compound	symmetry	system	measured	theory	remark	result
ilmenite KSbO3	-	-	-	vdW-DF3-opt2	-	calculated band gap 2.74 eV
epsilon-TiH2	I4/mmm, tetragonal	-	density 3.91 g/cm³ (face-centred tetragonal); TiH2 (phase not stated): cohesive energy 3.59 eV per atom	r2SCAN+rVV10	-	density 3.91 g/cm³; energy above competing phases -70 meV/atom; cohesive energy 3.76 eV/atom; states at Fermi level 0.28 per eV per atom
Y4C2PI	R-3m, rhombohedral	-	-	r2SCAN+rVV10	-	formation energy -1.08 eV per atom
Ni11Bi3As10	R-3m	-	-	r²SCAN	-	density 8.61 g/cm³; energy above competing phases 36 meV/atom; cohesive energy 3.84 eV/atom; states at Fermi level 0.45 per eV per atom
HF + O=C(O)C(F)F (275 °C, 15000 Pa)	-	-	-	B3LYP-D3(BJ) saddle energies with OrbMol vibrations in Eyring rates	the pressure is the additive's, beside 1,000 Pa of HF	helper's share of the nitride's rate 0.92; log10 of the nitride's etch rate in nm/min -1.58; log10 of the selectivity for nitride 3.61
ZrPtGe	F-43m	-	-	a fit to the RPA's screening (on r2SCAN's bands)	-	inverse range of the screening 1.39 Å⁻¹
SnSi4O(AsO4)6	R3, rhombohedral	-	-	r²SCAN	-	density 3.57 g/cm³; energy above competing phases 43 meV/atom; cohesive energy 4.90 eV/atom
SrZn2O3	Immm, orthorhombic	-	-	HSE06	-	calculated least direct gap 3.65 eV
BaYPb	Pnma, orthorhombic	-	-	PBE	-	density 6.39 g/cm³; energy above competing phases 101 meV/atom; cohesive energy 3.45 eV/atom; states at Fermi level 0.64 per eV per atom
CaCdClF3	P4/nmm, tetragonal	ion: Mn2+	-	a hybrid's calculation of manganese's light (HSE06 ΔSCF on r2SCAN+U's structure, scaled to measurement)	-	energy of Mn²⁺'s emission 2.30 eV
Ca2MgO2Cl2	I4/mmm	-	-	r2SCAN+rVV10	-	magnetic moment 0.00 μB per atom
ZrSeS	P2/m, monoclinic	(101) surface plane	-	r2SCAN+rVV10	-	surface energy 0.44 J/m²